Computed values

- zinc-blende boron nitride, (001)-plane biaxial strain: +1%: GW (G₀W₀@LDA) calculated minimum direct energy gap 10.72 eV; vs observed: BN (hexagonal layered, P63/mmc): smallest direct gap = 6.36 eV (film, 300 K, photocurrent excitation spectroscopy)
- FeCdGa4Bi4 (C222, orthorhombic), under an applied pressure of 4.5 GPa: BLYP D(E) averaged from about 0.2 eV below to about 0.2 eV above E_F 0.653 states/eV per atom